Calculated properties

| formula | space group | case | method | remark | result | observed |
|---|---|---|---|---|---|---|
| Mo3ScZnO8 | Cc | absolute temperature 600 K | r2SCAN+U | - | volumetric heat capacity at constant volume 3.17 MJ/(m³ K) | - |
| ReTeS | F-43m | - | DFT (r2SCAN) | - | highest longitudinal piezoelectric constant e 0.08 C/m²; largest longitudinal piezoelectric charge coefficient 0.7 pC/N; largest piezoelectric shear constant d 1.2 pC/N; magnitude of the hydrostatic piezoelectric strain constant 0.0 pC/N; longitudinal g_max 5.1 mV m/N; highest thickness coupling coefficient k_t² 0.0 % | - |
| Nb3B2 | P4/mbm | - | DFT (r2SCAN) | - | median phonon energy weighted by contribution to the resistivity at 77 K 26 meV | - |
| triclinic WO3 | P-1 | holes | HSE06 with spin–orbit coupling | - | Seebeck coefficient at 600 K and a carrier concentration of 1e+18 cm⁻³ 813 μV K⁻¹; Seebeck coefficient at 600 K and a carrier concentration of 1e+19 cm⁻³ 614 μV K⁻¹; Seebeck coefficient at 600 K and a carrier concentration of 1e+20 cm⁻³ 417 μV K⁻¹; Seebeck coefficient at 600 K and a carrier concentration of 1e+21 cm⁻³ 225 μV K⁻¹ | - |
| AlCuCOCl4 | P-1 | valence-band holes | r2SCAN with spin–orbit coupling | The holes are so heavy that they may hop rather than move in bands, which the calculation assumes | maximum PF/τ at 300 K 2.8 ×10¹⁰ W/(m K² s); maximum PF/τ at 600 K 2.7 ×10¹⁰ W/(m K² s); maximum PF/τ at 900 K 2.5 ×10¹⁰ W/(m K² s) | - |
| brannerite-type zinc metavanadate | C2/m | - | DFT (r2SCAN) | - | static dielectric constant ε0 19 | static permittivity 14.6 (polycrystal, microwave dielectric measurement) |
| IrP2O7 | P-1 | absolute temperature 300 K | DFT (r2SCAN) | - | cubic anharmonicity of the forces at classical thermal amplitudes as a percentage of the harmonic term 13; % of heat-carrying phonon scattering from 4ph processes 19; Wigner coherence term as a percentage of total κL 4 | - |
| Ba2S3 | I41md | - | r2SCAN+rVV10 | - | root-mean-square displacement of barium along the c axis at 298 K 0.106 Å; 298 K rms displacement ⟨u_⊥c²⟩^(1/2) of barium atoms 0.129 Å; root-mean-square displacement of sulfur along the c axis at 298 K 0.127 Å; 298 K rms displacement ⟨u_⊥c²⟩^(1/2) of sulfur atoms 0.136 Å | - |